DFT results

At the r²SCAN level, LaAuMn2 (R3m, No. 160) (remark: not the ground state) shows a density of states within about 0.2 eV of the Fermi level of 0.664 states/eV per atom, a mean Fermi velocity of 3.052 10⁵ m/s, a spin polarisation near the Fermi level of -29.24 % and a largest spin moment on one atom of 4.215 μB. At the r2SCAN0+SOC level, PbGe2Si5 (Pmm2, No. 25) shows a calculated smallest direct gap of 1.262 eV. In experiments on NiP2 (C2/c), the volume is 14.50 Å³/atom (diffraction). According to mBEEF, NiP2 (Pnnm, No. 58) has a volume of 13.4 Å³/atom. At the PET-OMAD-S (machine-learned potential) level, Nb5TaSn2 (P-4m2, No. 115) shows a volume of 18.2 Å³/atom. At the PET-OMAD-S (machine-learned potential) level, MoPtZn (P4mm, No. 99) shows a formation energy of -0.22 eV/atom. At the r²SCAN level, Tl2Ga2AlAs5 (R3m, No. 160) shows a density of 6.124 g/cm³, a mean distance to the nearest neighbour of 2.500 Å, a lattice constant a of 4.168 Å, a lattice constant c of 51.35 Å and a mean distance from the As site to its 4 nearest neighbours of 2.561 Å. At the DD-r2SCANH level, MgCN2 (R-3m, No. 166) (-0.5% uniaxial strain along [0001]) shows a calculated smallest direct gap of 7.214 eV. According to r²SCAN, ilmenite CdSnO3 (R-3, No. 148) (-2.4% biaxial strain in the (10-10) plane) has an energy relative to the unstrained cell of 10.44 meV/atom and a mean in-plane stress, positive in tension of -5.423 GPa. According to DD-PBE0+SOC, Li4Ag3AuS4 (C2/m, No. 12) has a calculated band gap of 2.66 eV. According to optB88-vdW, Sr2YSbO6 (C2/m) has a volume of 14.5 Å³/atom. According to r2SCAN+D3(BJ), Zr3TiSe2Te6 (P2/m, No. 10) (-1% biaxial strain in the (001) plane) has a longest distance from Se to its first shell of neighbours of 2.715 Å and a strain normal to the (001) plane of 0.608 %. At the rev-vdW-DF2 level, ZrWSe2Te2 (P2/m, No. 10) shows a formation energy of -0.54 eV/atom. According to LDA, Ti4Ir3RhSb4 (P-43m) (remark: doubtful: it includes the strain energy of another functional's geometry) has an energy of mixing from TiRhSb and TiIrSb in the F-43m structure of -1.781 meV/atom. At the PBEsol level, TaZrCGe (P-6m2, No. 187) shows a lowest optical phonon at the zone centre (negative if imaginary) of 78.50 cm⁻¹, a resistivity from phonons at 300 K (in the basal plane) of 33.65 μΩ cm, a resistivity from phonons at 300 K (along c) of 74.36 μΩ cm, an electron-phonon coupling constant λ of 0.782 and an electrons' mean free path at 300 K of 3.645 nm. At the rVV10 level, PdTeO3 (P2_1/m, No. 11) (+1% biaxial strain in the (001) plane) shows an energy relative to the unstrained cell of 0.393 meV/atom and a mean in-plane stress, positive in tension of 0.376 GPa. Experimentally, Si2Te3 (P-31c) has a band gap of 2.2 eV. At the sX-LDA level, Si2Te3 (P-31m, No. 162) shows a calculated band gap of 0.00 eV. At the PET-OMat-S (machine-learned potential) level, AuAl (P-6m2) shows a lowest optical phonon at the zone centre (negative if imaginary) of 169.3 cm⁻¹. According to LDA, Cd5Al3 (P4/mmm, No. 123) (on the lattice of Ag5Al3) has a density of states within about 0.2 eV of the Fermi level of 0.376 states/eV per atom. According to PET-MAD-S 1.6 (machine-learned potential), HfTiN (P4/nmm, No. 129) has a shear modulus (Hill average) of 105.2 GPa, a Young's modulus (Hill average) of 259.0 GPa, an elastic constant C11 of 298.8 GPa, an elastic constant C12 of 125.1 GPa, an elastic constant C13 of 102.7 GPa and an elastic constant C33 of 210.2 GPa. In the lab, unstrained LiO (P63/mmc) shows an optical gap of 3.0 eV (powder, 295 K, UV/Vis diffuse reflectance). According to LDA, hexagonal LiO (P6_3/mmc, No. 194) (+3% shear strain between [0001] and [11-20]) has a calculated smallest direct gap of 2.090 eV. According to LDA, CuAg2SbTe4 (Cmmm, No. 65) has a volume of 23.9 Å³/atom. When GaSe (P63/mmc) is measured, the volume is 24.13 Å³/atom (diffraction). According to rev-vdW-DF2, γ′-GaSe (R-3m, No. 166) has a volume of 25.0 Å³/atom. At the r2SCAN+D3(BJ) level, InAlTeS2 (Cm, No. 8) shows a volume of 26.3 Å³/atom. According to WC, Al6N4PAs (P3m1, No. 156) has a density of states within about 0.4 eV of the Fermi level of 0.117 states/eV per atom.